Crystal; Space group; System; Theory; Remark; Result; observed
Mo2Se8TaW; No. 187; -; r²SCAN+rVV10; -; formation energy -0.75 eV/atom; -
Ag3AsCd2O6; No. 12; sheared by +3.6% between the [010] and [100] axes; r²SCAN; -; "energy relative to the unstrained cell 2.254 meV/atom; shear stress 1.432 GPa"; -
Mg3CdSn2Se6; P4mm; -; HSEsol; -; calculated band gap 0.00 eV; -
ordered Bi2S0.5Se1.5Te; No. 160; -; r²SCAN+rVV10; -; mean electron effective mass 0.16 m_e; -
AuCu3In5Sn3; No. 8; -; HSE03; -; calculated band gap 0.00 eV; -
FeNO4; C2; -; r²SCAN; doubtful: it includes the strain energy of another functional's geometry; formation energy -0.42 eV/atom; -
CdK2P2Rb2; No. 166; -; GGA-PBEsol; -; formation energy -0.31 eV/atom; -
Ir2AgCu4; R3m; -; SevenNet-0 (machine-learned potential); -; formation energy 0.14 eV/atom; -
Bi2S4Sb; No. 74; ε_[100] = -1%, uniaxial; BEEF-vdW; -; density of states within about 0.4 eV of the Fermi level 0.332 states/eV per atom; -
Mg2Pb5Se2Te5; No. 160; (0001) in-plane biaxial strain of +1%; HSE; -; volume 30.8 Å³/atom; -
K2NaNF6; Fm-3m; -; DFT-LDA; -; mean electron effective mass 1.34 m_e; -
CoGePtSi; No. 99; lattice parameters set to PtTiGeSi values; HSE; doubtful; "density of states within about 0.2 eV of the Fermi level 0.231 states/eV per atom; spin polarisation near the Fermi level 47.68 %"; -
ordered W0.5Mo0.5S1.25Te0.75; No. 156; ε_[11-20] = -1.6%, uniaxial; PBE0-1/3; -; calculated band gap 1.67 eV; -
BrI2K3; No. 44; -; B3PW91; -; calculated band gap 5.39 eV; -
ordered Au2Cd0.5Hg0.5Br4; No. 38; lattice parameters set to Ag4CdHgBr8 values; optB88-vdW; -; calculated smallest direct gap 0.626 eV; -
CdMnSSe; No. 25; ferromagnetic order; revPBE0; -; calculated band gap 2.39 eV; -
CuGa3La; No. 107; ε_[110] = +1%, uniaxial; r²SCAN; -; "density of states within about 0.2 eV of the Fermi level 0.311 states/eV per atom; energy relative to the unstrained cell 0.646 meV/atom; uniaxial stress, positive in tension 1.146 GPa"; -
ZrAg3; Pm-3m; -; PET-OMat-S (machine-learned potential); -; volume 19.5 Å³/atom; -
In2S3; P21/m; -; HSE; -; calculated band gap 2.06 eV; In2S3 (β, I41/amd): band gap 2.0 eV (direct)
Mg2ZnSe2Te; I-4m2; +3.38% shear strain between [100] and [001]; RS-DDH; doubtful: differences from other cells or methods may come from unequal k-meshes, smearings or other settings; calculated smallest direct gap 2.784 eV; -
AgCsRbSb; No. 11; -; TASK; doubtful; mean electron effective mass 0.51 m_e; -
Br6GaInMn; No. 149; -; DFT-LDA; -; net magnetic moment 0.56 μB/atom; -
SiF4 (tetrafluorosilane); No. 15; -; r²SCAN+D3(BJ); -; calculated band gap 8.91 eV; -
KORbSb2Sc2; No. 107; -; SevenNet-l3i5 (machine-learned potential); without LO-TO splitting; highest zone-center phonon frequency 291 cm-1; -
HgNiPt4; No. 123; -; GGA-PBEsol; -; bulk modulus 233 GPa; -
ordered ZrPtSi0.25Ge0.75; No. 6; -; HSE; -; density of states within about 0.4 eV of the Fermi level 0.140 states/eV per atom; -
ordered In0.75Al0.25As0.5Sb0.5; No. 115; -; r²SCAN; -; volume 30.0 Å³/atom; -
In2Rh; No. 140; -; DFT-LDA; -; density of states within about 0.4 eV of the Fermi level 0.515 states/eV per atom; -
AsNiZn; No. 216; -; HSE; -; calculated band gap 0.00 eV; -
GeIn4Sb2Se; No. 121; -; r²SCAN; -; "shear modulus (Hill average) 21.75 GPa; Young's modulus (Hill average) 56.19 GPa; elastic constant C11 63.52 GPa; elastic constant C12 36.12 GPa; elastic constant C13 35.04 GPa; elastic constant C33 65.20 GPa"; -
CsF3K2; No. 164; -; r²SCAN; -; "shear modulus (Hill average) 15.63 GPa; Young's modulus (Hill average) 40.27 GPa; elastic constant C11 52.10 GPa; elastic constant C12 19.75 GPa; elastic constant C13 24.34 GPa"; -
CoPt3; C2/m; spins parallel; r²SCAN; -; net magnetic moment 0.76 μB/atom; Co0.25Pt0.75 (Pm-3m): saturation moment per atom 0.7 μB